Computed values

| Formula | Symmetry | Method | Result | experimental value |
|---|---|---|---|---|
| n = 3 Ruddlesden–Popper Ti3Sr4O10 | - | r2SCAN meta-GGA | lowest optical-branch frequency at the BZ center (negative for an imaginary mode) 37.49 cm⁻¹; mean electronic dielectric constant ε∞ 5.095; static refractive index n(0) averaged over directions 2.257; extraordinary minus ordinary refractive index -0.039 | electronic permittivity 4.7 (powder, infrared reflectivity fit) |
| Al6GaAs7 | #160 | PET-OMat-S (machine-learned potential) | cell volume per atom 24 Å3/atom | - |